DFT results

According to GFN1-xTB (tight binding), wurtzite aluminum phosphide has a G_Hill of 37.13 GPa, a Young's modulus E in the Hill approximation of 94.40 GPa, an E − EZB of 4.73 meV atom⁻¹, a Poisson's ratio (Hill) of 0.271, an empirically predicted hardness HV of 5.606 GPa and a polycrystalline longitudinal sound velocity of 7.274 km s⁻¹. As measured, AlP (F-43m) has a microindentation hardness of 5.5 GPa.

According to PBE, Fe7Ni [P4/mmm] has a net spin moment of 2.23 Bohr magnetons per atom.

According to PBEsol, Pb3SeTe2 [P-6m2] has a G_Hill of 20.57 GPa, a Young's modulus E in the Hill approximation of 53.72 GPa, a C11 of 61.62 GPa, a C12 of 34.17 GPa and a C13 of 36.24 GPa.

According to PBEsol, CoNi5O6 [P-3m1] has a volume of 8.8 Å3/atom.

According to rev-vdW-DF2, Mo4Se3Te5 [Pm] ((001) in-plane biaxial strain of -3%, no out-of-plane cell relaxation) has an average in-plane stress (tensile positive) of -6.054 GPa.

At the PBEsol+D3(BJ)-ATM level, zirconium germanate [I-4m2] (remark: without LO-TO splitting) shows a maximum zone-center phonon frequency (no LO-TO splitting) of 726 cm-1. Experimentally, ZrGeO4 (I41/a) has a highest zone-centre phonon of 802 cm⁻¹ (powder, Raman spectroscopy).

According to PBE+D3(BJ), CuZnCl4 [P-4m2] has a volume of 23.3 Å3/atom.

According to optB88-vdW, WMo [Ama2] (+1.6% biaxial strain parallel to (010)) has a N(E) within ~0.2 eV of EF of 0.448 states/eV per atom.

At the MACE-MPA-0 (machine-learned potential) level, MnFeNi2 [Imm2] (+1% biaxial strain parallel to (001)) shows a volume of 11.7 Å3/atom.

At the PET-OMAD-S (machine-learned potential) level, Al3PAs2 [Cc] shows an incompressibility of 72 GPa.

According to rigid-ion Morse (force field), Mg3ZnO4 [Imm2] (+2% [100] uniaxial strain, lateral dimensions fixed) has an energy difference ΔE with respect to the unstrained lattice of 2.418 meV atom⁻¹ and a σ_uniaxial (tensile > 0) of 3.414 GPa.

At the MACE-MPA-0 (machine-learned potential) level, Co2HfV2 [I4/mmm] shows a volume of 14.4 Å3/atom.